DFT results

Crystal & Symmetry & Case & experiment & Method & Formation energy from the elements [eV atom⁻¹] \\
\hline
intermetallic MgAu$_3$Al$_5$ & C2/c & - & - & r2SCAN & -0.47 \\
rhenium nitride (Re$_3$N$_4$) & I$\bar{4}$3d & - & - & r2SCAN & 0.29 \\
yttrium cobalt selenide (Y$_2$Co$_2$Se$_5$) & C2/c & - & - & r2SCAN+rVV10 & -1.25 \\
zircon-type neodymium chromate(V) & - & - & - & r2SCAN+U & -2.75 \\
Ti2Ru2Si & R3m & - & - & r2SCAN & -0.79 \\
bismuth rhodium sulfide (BiRh$_3$S$_6$) & Pnma & - & - & r2SCAN+rVV10 & -0.54 \\
barium zirconium niobium selenide (BaZrNbSe$_5$) & P1 & - & - & r2SCAN & -1.55 \\
barium copper cobalt nitride (Ba$_2$CuCoN$_2$) & Pbcm & - & - & r2SCAN & -0.51 \\
silver niobium oxide (Ag$_2$NbO$_3$) & R$\bar{3}$ & - & - & r2SCAN & -1.73 \\
strontium cobalt niobium nitride (Sr$_3$CoNbN$_4$) & P2$_1$2$_1$2$_1$ & - & - & r2SCAN & -0.93 \\
VCr3MnSn & P3m1 & - & - & r2SCAN & -0.01 \\
strontium chromium osmium oxide (Sr$_2$CrOsO$_6$) & R$\bar{3}$ & - & - & r2SCAN & -2.43 \\
Cd4BeO5 & Cmc21 & - & - & r2SCAN & -1.52 \\
Mg12Cd2Zn4Ni3O21 & Cm & - & - & r2SCAN+U & -2.32 \\
tungsten(IV) oxide & P6$_3$/mmc & non-spin-polarized & WO2 (P21/c): formation enthalpy -589.6 kJ/mol (298 K, Kubaschewski thermochemical tables) & r2SCAN & -2.06 \\
sodium borofluoride & P4/nmm & - & NaBF4 (Cmcm): formation enthalpy -1844 kJ/mol (298.15 K, National Bureau of Standards critical evaluation of thermochemical measurements) & r2SCAN+rVV10 & -3.10 \\
tetragonal strontium molybdate(VI) & - & - & formation enthalpy -1549 kJ/mol, or -2.676 eV/atom (298 K, Kubaschewski's thermochemical tables) & r2SCAN & -2.77 \\
terbium indium zirconium sulfide (TbInZrS$_5$) & C2/m & - & - & r2SCAN+rVV10 & -1.66 \\
potassium chromium oxide (KCr$_3$O$_8$) & C2/m & - & - & r2SCAN+U & -1.95 \\
molybdenum gallium boride (MoGa$_2$B) & Pmmm & - & - & r2SCAN & -0.11 \\
bismuth cobalt tin oxide (Bi$_2$CoSnO$_6$) & C2/c & - & - & r2SCAN+U+rVV10 & -1.51 \\
Ag1 N1 O5 V1 & C2 & - & - & r2SCAN+U+rVV10 & -1.17 \\
zinc scandium sulfide (Zn$_2$Sc$_2$S$_5$) & I4/mmm & - & - & r2SCAN+rVV10 & -1.42 \\
hafnium titanium nitride (Hf$_3$TiN$_5$) & Cmc2$_1$ & - & - & r2SCAN & -1.85 \\